| Crystal | Space group | Case | Functional | Remark | Result | measured |
|---|---|---|---|---|---|---|
| FeSn2 | I4/mcm | - | GGA-PBEsol | not the ground state | volume 18.1 Å³ per atom | volume = 18.97 Å³/atom (diffraction) |
| Ag2CoInPd | P3m1, trigonal | - | PET-OMat-S (machine-learned potential) | - | volume 18.6 Å³ per atom | - |
| Al2F9Sc | P-3m1, trigonal | - | r2SCAN+D3(BJ)-ATM | - | formation energy -3.99 eV per atom | - |
| Hf2ZrPtS8 | C2/m | - | MACE-MPA-0 (machine-learned potential) | - | shear modulus (Hill average) 20.48 GPa; Young's modulus (Hill average) 53.01 GPa; Poisson's ratio (Hill average) 0.294; longitudinal speed of sound in a polycrystal 3.563 km/s; transverse speed of sound in a polycrystal 1.925 km/s; elastic Debye temperature 226.5 K | - |
| GeZn | Cm, monoclinic | - | r²SCAN | - | density 5.848 g/cm³; mean distance to the nearest neighbour 2.488 Å; lattice constant a 8.268 Å; lattice constant b 2.695 Å; lattice constant c 8.137 Å; β of the conventional cell 120.1 ° | - |
| GaNiTi | I4mm, tetragonal | - | r2SCAN+rVV10 | - | volume 13.4 Å³ per atom | GaNiTi (P-62m): volume = 14.08 Å³/atom (diffraction) |
| ordered VNiGe0.5Si0.5 | P4mm, tetragonal | - | r2SCAN-L | - | density of states within about 0.2 eV of the Fermi level 0.978 states/eV per atom | - |
| L12 Al3Zr | - | - | revTPSS | - | formation energy -0.48 eV per atom | Al3Zr (I4/mmm): formation enthalpy = -196 kJ/mol (Knudsen effusion) |
| N2W | P-6m2, hexagonal | - | GGA-PBEsol | - | mean electronic relative permittivity 13.64; long-wavelength refractive index (mean over directions) 3.694 | - |
| NiSn2 | Fm-3m, cubic | - | GGA-PBEsol | - | elastic constant C44 28.33 GPa; Drude plasma energy (mean over directions) 6.311 eV; resistivity times mean free path, ρλ (mean over directions) 11.32 10⁻¹⁶ Ω m²; Poisson's ratio (Hill average) 0.336; longitudinal speed of sound in a polycrystal 4.149 km/s; transverse speed of sound in a polycrystal 2.060 km/s | - |
| CGe3Si2 | P3m1, trigonal | -1% equibiaxial strain in (10-10) | SevenNet-0 (machine-learned potential) | - | energy relative to the unstrained cell 1.524 meV/atom; mean in-plane stress, positive in tension -1.332 GPa | - |
| BaCu4As2 | Cmmm | +2.4% biaxial strain in the (100) plane, other dimensions held | HSE06 | - | density of states within about 0.2 eV of the Fermi level 0.266 states/eV per atom; mean in-plane stress, positive in tension 3.198 GPa | - |